crystal  symmetry  case  functional  result
Na2HfSi2O7  P-1  (1-10) surface, atoms: as cut  r2SCAN+rVV10  ionisation potential from a semi-local functional 8.07 eV; electron affinity (semilocal DFT) 2.63 eV
Ca2GdO3  #164  interstitial oxygen (O_i)  r2SCAN meta-GGA  binding energy of a single interstitial O atom 3.89 eV; lattice volume expansion due to a single oxygen interstitial 18.3 Å^3; change in the cell's net magnetic moment due to a single oxygen interstitial 0.32 μB
Gd4Co3Ga16  #123  -  r2SCAN meta-GGA  modulus of rigidity (G) 66 GPa; modulus of elasticity 161 GPa
Lu2In  #194  (10-12) surface plane  r2SCAN meta-GGA  surface energy 1.22 J/m^2
TaV2C2  #166  (01-18) surface plane  r2SCAN meta-GGA  surface energy 2.32 J/m^2
Mn2Pt5Ga  #65  neutral vacant manganese site (Va_Mn)  r2SCAN meta-GGA  net magnetic moment of the vacancy supercell relative to the pristine supercell -5.22 μB
Ti3WC4  #166  (01-18) surface plane  the study of adsorption in HSE06 (starting from r2SCAN's structures)  Ead of H using HSE06 -0.324 eV
Ba3Nb2O7  #139  -  r2SCAN meta-GGA  average volume per atom 15.1 Å3/atom
GdIr3B2  #191  -  r2SCAN meta-GGA  average volume per atom 13.4 Å3/atom
Zn26GaS27  F-43m  -  r2SCANh  E_form -0.99 eV atom⁻¹
cubic spinel ZnGa2O4  -  -  QSGW  calculated band gap 6.45 eV
Mo3Ir  Pm-3n  (111) surface  DFT (PBEsol)  surface energy 3.23 J/m^2
LiEuCu2As2  #164  -  r2SCAN meta-GGA  E_form -0.75 eV atom⁻¹
ZnGeF6  R-3  -  a hybrid's calculation of manganese's light (HSE06 ΔSCF on r2SCAN+U's structure, scaled to measurement)  luminescence energy of divalent manganese 2.296 eV
P4S4  #14  -  the study of doping limits (r2SCAN+rVV10, against HSE06's band edges)  depth of the n-type pinning level below the bottom of the conduction band 0.70 eV
Nb3Be3B  #44  -  r2SCAN meta-GGA  average volume per atom 11.9 Å3/atom